DFT results

With MS0, we obtain for HfOSe [P4/nmm, no. 129] a computed minimum vertical band gap of 1.171 eV.
With HSE06, we obtain for Cd2Si2AsP3 [C2] (on the lattice of Cd2Ge2AsP3) a computed minimum vertical band gap of 2.025 eV.
Calculations on TiSn2O6 [P-31m] (on the lattice of ZrSn2O6) with HSE06 yield a computed minimum vertical band gap of 3.791 eV.
With HSE06, we obtain for CaMg5As4 [P-3m1] a computed minimum vertical band gap of 2.004 eV.
Calculations on Ga2TeSe [P-6m2, no. 187] (-2.4% uniaxial strain along [11-20]) with HSE06+D3 yield a computed minimum vertical band gap of 1.228 eV, a ΔE vs. the undeformed cell of 4.442 meV atom⁻¹ and a uniaxial stress σ (positive in tension) of -2.462 GPa. Experimentally, GaTe0.5Se0.5 (alloy, monoclinic, C2/m) has a band gap of 1.8 eV (nanostructure, photoluminescence).
Calculations on RhZnScO4 [Imma, no. 74] (+1.5% biaxial strain in the (100) plane) with evGW0@r²SCAN yield a computed minimum vertical band gap of 2.380 eV.
With HSE12, we obtain for TiS2 (titanium disulfide) [P6_3mc, no. 186] a computed minimum vertical band gap of 1.419 eV.
Calculations on Li5H4F [C2/m] with HSE06 yield a computed minimum vertical band gap of 5.294 eV and a hole effective mass (harmonic mean over directions) of 0.782 mₑ.
Calculations on B2Cl3I3 [Pm, no. 6] (at 1.5 GPa) with evGW0@r²SCAN yield a computed minimum vertical band gap of 5.535 eV.
With M06-SX, we obtain for AlB3P4 [Cm] (+0.8% biaxial strain in the (010) plane) a computed minimum vertical band gap of 1.517 eV.
With PBEsol, we obtain for KBSiS4 [I-4, no. 82] a computed minimum vertical band gap of 3.566 eV.
Calculations on AlB2P3 [P3m1, no. 156] (at 8 GPa) with HSE06 yield a computed minimum vertical band gap of 2.066 eV.
With r2SCAN, we obtain for CaCs2I3Cl [Immm, no. 71] a computed minimum vertical band gap of 4.769 eV.
With M06-HF, we obtain for Al2PAs [R3m] a computed minimum vertical band gap of 7.106 eV.
Calculations on GaIn2AsSb2 [P-4m2, no. 115] (at 6 GPa) with HSE06 yield a computed minimum vertical band gap of 0.687 eV.
With sX-LDA, we obtain for GaZn2NO2 [Cmc2_1, no. 36] a computed minimum vertical band gap of 2.502 eV.